First-principles data

formula	space group	case	method	remark	result	expt.
InB₂N₃	P3m1	-	DFT-PBE	-	atomic volume 9.0 Å^3/atom	-
zinc-blende ZnS	F-43m	+1% [110] uniaxial strain, lateral dimensions fixed	DFT-PBE	-	theoretical minimum direct band gap 1.952 eV	unstrained ZnS (sphalerite, F-43m): band gap 3.7 eV (0 K)
GaB₃N₃P	Pmm2	-	SCAN	doubtful: it includes the strain energy of another functional's geometry	enthalpy of formation -0.45 eV per atom	-
SnGe₄SiN₈	Pm	uniaxially strained by -2.4% along [100]	DFT-PBEsol	-	theoretical electronic band gap 1.95 eV	-
GeSi4C5	P3m1	+1% biaxial strain in the (0001) plane, other dimensions held	DFT-PBEsol	doubtful	E_strain 3.884 meV per atom	-
ScSbSeTe₂	R3m	-1% (0001) biaxial strain	DFT (LDA)	-	E_strain 1.649 meV per atom; average in-plane stress (σ_xx + σ_yy)/2 (tensile > 0) -0.958 GPa	-
CaSnO3	Pm-3m	on the lattice of CaTiO3	DFT-r2SCAN	-	lowest optical-branch frequency at the BZ center (negative for an imaginary mode) -72.94 cm-1	-
PbSiGe₂	P-4m2	-	optB86b-vdW	-	atomic volume 26.9 Å^3/atom	-
PbHgSe₂	P3m1	-	B3PW91	-	theoretical electronic band gap 1.36 eV	-
Hf4CoCu	C2/m	+1.5% uniaxial strain along [010]	DFT-PBE	-	distance from copper to the furthest atom in its first coordination sphere 3.228 angstrom; average transverse strain -0.497 %	-
BaPbO₂S	P4/mmm	-	MACE-MPA-0 (machine-learned potential)	-	elastic tensor component C44 16.61 GPa; Hill-averaged Poisson ratio 0.264; longitudinal sound velocity v_l (polycrystalline) 3.584 km s⁻¹; transverse sound velocity v_t of the polycrystalline aggregate 2.031 km s⁻¹; Debye temperature derived from elastic moduli 245.8 K	-
spinel CuV₂S₄	-	P = 4.5 GPa	HSEsol	-	theoretical electronic band gap 0.00 eV	CuV2S4 (spinel, Fd-3m) at ambient pressure: band gap 0 eV (a metal, no gap)
CsCaF₃ (caesium calcium fluoride)	Pm-3m	in the unit cell of CsPbF₃	DFT-HSE06	-	theoretical minimum direct band gap 8.144 eV	-
rock-salt rubidium fluoride	-	-	SCAN	-	theoretical minimum direct band gap 6.470 eV	band gap 10.4 eV
RuFe	R-3m	-	vdW-DF2	not the ground state	net spin moment 1.06 μB/atom	-
PtSi (platinum monosilicide)	Pm-3m	-	SevenNet-0 (machine-learned potential)	-	atomic volume 14.7 Å^3/atom	PtSi (Pnma): volume 14.95 Å³/atom (diffraction)
TiMn₃O₆	R3	-	MACE-MPA-0 (machine-learned potential)	-	isotropic shear modulus μ (Hill approximation) 53.32 GPa; VRH Young's modulus 144.2 GPa; elastic tensor component C11 263.3 GPa; elastic tensor component C12 137.6 GPa; elastic tensor component C13 105.5 GPa; elastic tensor component C33 242.6 GPa	-
GdNi8Si3	C2/c	-	PBE+U	-	enthalpy of formation -0.56 eV per atom	-
MnCl₂ (manganese dichloride)	C2/m	shear strain of +2.25% between the [100] and [010] directions	DFT (LDA)	-	theoretical electronic band gap 1.63 eV	-
ZnPbO₂	P4mm	uniaxially strained by +1.6% along [110]	vdW-DF-cx	doubtful: it relaxed to a cell whose proportions differ from the given one's by over 8%	atomic volume 15.0 Å^3/atom	-
Pb₂ZrTiO₆ (lead zirconate titanate 50/50)	Pmm2	+0.5% (001) biaxial strain	DFT-r2SCAN	-	theoretical minimum direct band gap 2.727 eV	-
Si2GeN4	P21/m	+1.2% shear strain between [100] and [010]	HSE06@PBE	-	theoretical electronic band gap 4.97 eV	-
SnMoS4	Imma	-	DFT-r2SCAN	doubtful: it includes the strain energy of another functional's geometry	enthalpy of formation -0.52 eV per atom	-
HgCd₂Te₃	P3m1	-	PET-OMat-S (machine-learned potential)	without LO-TO splitting	highest phonon wavenumber at q = 0 (without LO–TO splitting) 140 cm-1	-